Simulation summary

According to DFT (PBE), trigonal CdZn₅O₆ (#156) (-0.5% biaxial strain in the (0001) plane) (remark: doubtful: the gap is so narrow that the bands may be inverted) has an average electron effective mass of 0.08 m_e. According to DFT (PBEsol), SrZn2Sb2 (P-3m1) (at 4 GPa) has a lattice constant a of 4.389 Å, a c-axis lattice parameter of 7.380 Å, a ρ_calc of 6.230 g/cm³, an average nearest-neighbor distance ⟨d_NN⟩ of 2.751 Å, a minimum first-shell coordination distance d_min of Sr of 3.206 Å and a largest Sr–ligand distance in the first coordination shell of 3.206 Å. Experiment gives SrZn2Sb2 (P-3m1) at ambient pressure a = 4.503, c = 7.721 Å (polycrystal). According to SevenNet-0 (machine-learned potential), rhombohedral Hf₂Ti₂MoN₅ (#160) has a ΔH_f of -1.5 eV per atom. At the DFT (PBE) level, cubic PbSi (#216) shows a ΔH_f of 0.4 eV per atom. At the DFT (PBEsol) level, tetragonal InLiO (#123) shows a lowest zone-centre optic mode frequency (negative when imaginary) of 84.39 cm⁻¹. At the DFT (r2SCAN) level, rhombohedral FeF3 (R-3c) (+1.5% biaxial strain in the (0001) plane) shows a magnetization M of 0.0 μB per atom. According to HSE06@PBE, a 2D slab of NbReS₄ (+0.8% biaxial strain in its plane) has an ionization potential of 5.9 eV. At the DFT (PBEsol) level, FeSi-type RuSi (P213) (+2.4% biaxial strain in the (001) plane) shows a V/N of 13 A^3/atom. At the revTPSS level, cubic Rb₂TaNbO₆ (#225) shows a V/N of 13 A^3/atom. At the DFT (LDA) level, rhombohedral SiC (#166) shows a V/N of 11 A^3/atom. When SiC (R3m) is measured, the volume is 10.33 Å³/atom (diffraction). According to DFT (PBE), tetragonal Mn₄AuZn₃ (#123) (-1% uniaxial strain along [100]) has a c-axis lattice parameter of 12.21 Å, a ρ_calc of 8.764 g/cm³, an average nearest-neighbor distance ⟨d_NN⟩ of 2.645 Å, a minimum first-shell coordination distance d_min of Mn of 2.617 Å, a largest Mn–ligand distance in the first coordination shell of 3.373 Å and an average strain perpendicular to the loading direction of 0.475 %. According to DFT (PBE), monoclinic Co₂Ni₂GeSi₃ (#6) has a minimum first-shell coordination distance d_min of Ni of 2.259 Å and a largest Ni–ligand distance in the first coordination shell of 2.825 Å. According to DFT (PBEsol), tetragonal HfZrSi₂O₈ (#119) (-1.6% uniaxial strain along [100]) has a V/N of 11 A^3/atom. At the DFT (LDA) level, a 2D slab of ordered Zr₀.₅Ti₀.₅Se₂ (remark: doubtful: the k-mesh, or the interpolation on it, may be too coarse) shows an electron work function of 5.5 eV. At the DFT (PBEsol) level, monoclinic TaNiGeSi (#6) shows a ρ_calc of 9.851 g/cm³, an average nearest-neighbor distance ⟨d_NN⟩ of 2.427 Å, a lattice constant a of 6.021 Å, a unit-cell edge length b of 2.930 Å, a c-axis lattice parameter of 6.507 Å and a lattice parameter β (conventional cell) of 91.52 °. According to DFT (PBEsol), orthorhombic Co₄HfZrSi₄ (#65) (+2.25% shear strain between [001] and [100]) has a near-Fermi-level density of states (DOS, window half-width ≈ 0.2 eV) of 0.525 states/eV per atom, an energy relative to the unstrained structure of 1.982 meV/atom and a shear stress τ of 2.152 GPa. According to PET-OMat-S (machine-learned potential), hexagonal CoIn₂TiN₄ (#187) has a lowest zone-centre optic mode frequency (negative when imaginary) of 47.81 cm⁻¹. According to DFT (PBEsol), rhombohedral Sc₂InGaSe₆ (#146) (+1% biaxial strain in the (0001) plane) has an energy relative to the unstrained structure of 1.488 meV/atom and a mean in-plane stress (negative in compression) of 1.065 GPa. At the PET-MAD-S 1.6+D3(BJ) (machine-learned potential) level, Al2Se2ClBr (Pmm2) (-1.2% biaxial strain in the (001) plane) shows a V/N of 22 A^3/atom. According to DFT (r2SCAN), hexagonal MgAuGa (#189) (+2% biaxial strain in the (11-20) plane) has a near-Fermi-level density of states (DOS, window half-width ≈ 0.2 eV) of 0.300 states/eV per atom, an energy relative to the unstrained structure of 6.218 meV/atom and a mean in-plane stress (negative in compression) of 2.841 GPa. At the DFT (PBE) level, PrMn3C2 (P6/mmm) (remark: doubtful) shows a calculated band gap E_g of 0.0 eV. At the DFT (PBE) level, orthorhombic SnMoO₄ (#65) (+0.5% biaxial strain in the (001) plane) shows a near-Fermi-level density of states (DOS, window half-width ≈ 0.2 eV) of 0.315 states/eV per atom, a spin polarization around the Fermi energy of 87.48 %, a largest on-site spin moment of 1.679 Bohr magnetons, an energy relative to the unstrained structure of 0.398 meV/atom and a mean in-plane stress (negative in compression) of 1.429 GPa. At the Buckingham (force field) level, orthorhombic TiO₂ (#62) (+1% biaxial strain in the (010) plane) (remark: doubtful: it relaxed to a cell whose proportions differ from the given one's by over 8%) shows an energy relative to the unstrained structure of 1.955 meV/atom and a mean in-plane stress (negative in compression) of 1.985 GPa. At the MS2 level, cubic Na₃SbSe₄ (+2.4% biaxial strain in the (001) plane, other dimensions held) shows a calculated band gap E_g of 1.5 eV.